We ran LAK on Ta2NbOs3Rh6 (space group C2/m, monoclinic) (remark: doubtful: it includes the strain energy of another functional's geometry) and found that its energy of formation is -0.4 eV/atom.

We ran rSCAN on AuInSb (space group P4/nmm) and found that its energy of formation is -0.1 eV/atom.

When HfNb3PdIn (space group P1, triclinic) is calculated with PET-MAD-S 1.6 (machine-learned potential), the energy of formation is -0.2 eV/atom.

When SnGe2N4 (space group Imma) is calculated with GGA-PBEsol, the energy of formation is 0.0 eV/atom.

We ran r²SCAN on BaSrSnGe (space group Amm2) and found that its energy of formation is -0.8 eV/atom.

When Cs2SrCaI6 (space group Fm-3m) is calculated with LDA (remark: doubtful: it includes the strain energy of another functional's geometry), the energy of formation is -1.9 eV/atom.

When Mg4AlNbO8 (space group F-43m, cubic) is calculated with LAK, the energy of formation is -3.1 eV/atom.

We ran HSE on ZnCuSi (space group F-43m) (remark: doubtful: it includes the strain energy of another functional's geometry) and found that its energy of formation is 0.1 eV/atom.

When SrZn2F6 (space group P-31m, trigonal) is calculated with SOGGA, the energy of formation is -2.8 eV/atom.

Measurements on NbNi3 (Pmmn) find a formation enthalpy of -127.2 kJ/mol (powder, calorimetry). When NbNi3 (space group P6_3/mmc, hexagonal) is calculated with HSE (remark: doubtful: it includes the strain energy of another functional's geometry), the energy of formation is -0.2 eV/atom.

When Sr2LaTaO6 (space group R-3, rhombohedral) is calculated with GGA-PBEsol, the energy of formation is -3.2 eV/atom.

When cesium tellurium iodide (Cs2TeI6) (space group Fm-3m, cubic) is calculated with AM05, the energy of formation is -1.1 eV/atom.

When MgAg2GeTe4 (space group I-42m, tetragonal) is calculated with SCAN, the energy of formation is -0.3 eV/atom.

When HfNbAg (space group P4/nmm, tetragonal) is calculated with HSE, the energy of formation is -0.1 eV/atom.

We ran AM05 on BaPdInSn (space group R3m, rhombohedral) and found that its energy of formation is -0.6 eV/atom.

We ran r²SCAN on GaAl2BP4 (space group R3m, rhombohedral) and found that its energy of formation is -0.4 eV/atom.

We ran rSCAN on Cu2Au7 (space group P-31m, trigonal) (remark: doubtful: it includes the strain energy of another functional's geometry) and found that its energy of formation is 0.0 eV/atom.

We ran vdW-DF-C09 on CsNaHgS2 (space group I-4m2) and found that its energy of formation is -1.1 eV/atom.

We ran BLYP on Ti4ZnInN2 (space group P-6m2, hexagonal) (remark: doubtful: it includes the strain energy of another functional's geometry) and found that its energy of formation is -1.0 eV/atom.

We ran GGA-PBEsol on Pt3Te2 (space group R32, rhombohedral) and found that its energy of formation is -0.2 eV/atom.

When NbPdGe (space group P6_3/mmc, hexagonal) is calculated with SevenNet-0 (machine-learned potential), the energy of formation is -0.5 eV/atom.

When ordered Hf1.5Ti0.5MoPt (space group I4mm, tetragonal) is calculated with r²SCAN, the energy of formation is -0.7 eV/atom.

When ZrGe2O6 (space group Cm, monoclinic) is calculated with LDA (remark: doubtful: it includes the strain energy of another functional's geometry), the energy of formation is -2.6 eV/atom.

We ran r²SCAN on RbKPdBr4 (space group Pmmm, orthorhombic) and found that its energy of formation is -1.5 eV/atom.